HSE06 gives C3 N1 Sc1 Sn3 in Pm (in the unit cell of GaSn3C3N) a mean nearest-neighbour distance of 2.106 angstrom and an average Sc-site bond length (4 nearest neighbors) of 2.142 angstrom.

HSE06 gives CaHfPt2 in P4/mmm a computed E_gap of 0.00 eV.

r2SCAN gives In1 Sc2 Zr1 in P4/mmm (biaxial ε∥ = +1%, (001) plane) (remark: without LO-TO splitting) a top zone-centre optical mode of 213 cm^-1.

r2SCAN gives C1 N2 Ta1 Zr2 in I4mm a mean atomic volume of 11.8 Å³/atom.

MACE-MPA-0 (machine-learned potential) gives Ag1 Cd1 Cu1 Ge1 S2 Te2 in P1 a B0 of 44 GPa.

r2SCAN gives Li1 Rh1 in P-6m2 a room-temperature resistivity of 9.4 uOhm cm.

PBEsol gives Ir1 La1 Rh1 in Imma a softest optical mode frequency at q = 0 (negative if unstable) of 50.44 cm^-1.

SCAN gives ordered Sn0.5Si0.5PbO4 in P2/m a computed Eg (direct) of 0.474 eV.

BEEF-vdW predicts that Ca2 Mg1 S1 Te2 in Immm has a mean atomic volume of 28.5 Å³/atom.

PBEsol+D3(BJ) gives Al2 As2 Cs2 S1 in C2/m an E_f of -0.83 eV per atom.

mTASK gives Cu1 In1 S2 in P3m1 (in the unit cell of YCuS2) a computed Eg (direct) of 1.076 eV. When unstrained Cu1 In1 S2 (I-42d) is measured, the band gap is 1.5 eV (optical absorption and thermoreflectance).

r2SCAN gives Sc6Al2CN in Fm-3m (+1.2% uniaxial strain along [111]) a computed E_gap of 0.00 eV.

r2SCAN predicts that Ru4 Ta2 W3 in P-3m1 (in the unit cell of Ta2W3Mo4) (remark: doubtful) has a density of states within about 0.2 eV of the Fermi energy of 1.070 states/eV per atom.

r2SCAN+D3(BJ)-ATM predicts that Cl2 Fr1 K2 O1 Rb1 in I4mm has a me* of 0.41 m_e.

r2SCAN+D3(BJ) predicts that Ta2Nb3C2N3 in P-6m2 (on the lattice of Ta2Mo3C2N3) has a computed E_gap of 0.00 eV.

PBEsol gives Ag2 Ba1 Te2 in I4/mmm an E_f of -0.75 eV per atom.

r2SCAN predicts that Nb1 Ru6 Ti1 in P4/mmm has a room-temperature resistivity of 24.0 uOhm cm.

PET-OMat-S (machine-learned potential) gives Ni1 Pd1 Si1 in P4/nmm a B0 of 184 GPa.

HSE06 gives Mg1 O6 P2 in C2/m a me* of 0.46 m_e.

r2SCAN gives ordered Ga0.5Al0.5Sb in P-4m2 a Debye temperature ΘD from the average sound velocity of 282.2 K.

PET-OMat-S (machine-learned potential) gives ordered CaS0.2Se0.8 in Immm a softest optical mode frequency at q = 0 (negative if unstable) of 78.64 cm^-1, a directionally averaged lattice thermal conductivity κL at 300 K of 7.609 W/m-K and a directionally averaged lattice thermal conductivity at 300 K without isotope scattering of 7.935 W/m-K.

WC predicts that Cr1 Mo2 V2 in I4mm has a density of states within about 0.4 eV of the Fermi energy of 0.704 states/eV per atom.

LDA predicts that Al2 Ga4 P5 Sb1 in P3m1 (remark: doubtful: it includes the strain energy of another functional's geometry) has an E_f of -0.33 eV per atom.

MACE-MPA-0 (machine-learned potential) gives GeS2 in I-42d (+2.4% uniaxial strain along [110]) a softest optical mode frequency at q = 0 (negative if unstable) of 83.12 cm^-1.

HSE06 gives Al3 B1 Sb4 in R3m an E_f of 0.01 eV per atom.

HSE06 gives La4 N3 in Pm-3m a computed E_gap of 0.00 eV.

MACE-MPA-0 (machine-learned potential) predicts that Ag1 Ba1 Ga3 in I4mm (biaxial ε∥ = +2.4%, (001) plane) has a mean atomic volume of 24.2 Å³/atom.

MN15 predicts that ordered Cd0.75Hg0.25S0.5Se0.5 in R3m has a computed E_gap of 2.28 eV.

HSE06 gives A15 W (biaxial ε∥ = +1.2%, (110) plane) a mean atomic volume of 16.3 Å³/atom. In experiments on unstrained W (Pm-3n), the volume is 16.42 Å³/atom (diffraction).

r2SCAN predicts that ordered Al0.5Ga1.5Te3 in P1 has a harmonic average of the effective mass of holes over crystal directions of 0.665 m_e, a Voigt–Reuss–Hill shear modulus of 16.83 GPa, a Young's modulus E in the Hill approximation of 41.45 GPa, a highest Γ-point phonon frequency of the simulation cell of 335.3 cm^-1, an energy of mixing ΔE_mix (reference states: Al2Te3 and Ga2Te3, both in space group Imm2) of 1.217 meV per atom and a VRH Poisson's ratio of 0.231.

HISS gives Co1 Si2 Zr2 in C2/m (uniaxial ε_[010] = +1.6%, ε⊥ = 0) a density of states within about 0.2 eV of the Fermi energy of 0.406 states/eV per atom, a strain-induced change in total energy of 3.766 meV per atom and a uniaxial stress (+ tensile, − compressive) of 4.850 GPa.

r2SCAN predicts that pyrite-type PbO2 (+1.5% [110]/[001] shear strain) (remark: without LO-TO splitting) has a top zone-centre optical mode of 556 cm^-1. In experiments on unstrained PbO2 (P42/mnm), the highest zone-centre phonon is 653 cm⁻¹ (Raman).